Computed values

When NiAu$_4$S$_3$ (space group Pm) is calculated with r²SCAN+rVV10, the volume is 18.2 Å^3/atom.

When ZrV$_2$S$_5$ (space group P$\bar{1}$) is calculated with r²SCAN+rVV10, the volume is 19.5 Å^3/atom.

We ran DFT (r2SCAN) on LuIrO$_4$ (space group C2/m) and found that its volume is 13.3 Å^3/atom.

We ran DFT (r2SCAN) on V3CoGaN (space group P213) and found that its volume is 11.2 Å^3/atom.

When LaSn$_3$Si$_3$ (space group P4/nmm) is calculated with DFT (r2SCAN), the volume is 23.5 Å^3/atom.

We ran r²SCAN+rVV10 on As$_2$TeS$_2$ (space group P2$_1$/c) and found that its volume is 26.6 Å^3/atom.

When Li$_5$MgSbTe$_2$ (space group Imm2) is calculated with r²SCAN+rVV10, the volume is 23.3 Å^3/atom.

We ran DFT (r2SCAN) on Y$_4$B$_3$ (space group Cmcm) and found that its volume is 20.4 Å^3/atom.

We ran DFT (r2SCAN) on ScGeNbO6 (space group Pbcn) and found that its volume is 10.8 Å^3/atom.

We ran DFT (r2SCAN) on ZnNbF$_6$ (space group P$\bar{1}$) and found that its volume is 13.7 Å^3/atom.

When SiAs$_2$S$_5$ (space group P2$_1$2$_1$2$_1$) is calculated with r²SCAN+rVV10, the volume is 26.5 Å^3/atom.

Measurements on CaTcO3 (Pnma) find a volume of 11.56 Å³/atom (293 K, diffraction). We ran DFT (r2SCAN) on CaTcO$_3$ (space group R$\bar{3}$c) and found that its volume is 11.7 Å^3/atom.

When Sr3PtN2S2 (space group P21/c) is calculated with DFT (r2SCAN), the volume is 23.3 Å^3/atom.

When HfWO$_4$ (space group P2$_1$/c) is calculated with DFT (r2SCAN), the volume is 11.6 Å^3/atom.

When BePdF$_6$ (space group P2$_1$/c) is calculated with DFT (r2SCAN), the volume is 11.8 Å^3/atom.

We ran DFT (r2SCAN) on Cr$_2$MnGaC (space group P4/mmm) and found that its volume is 12.7 Å^3/atom.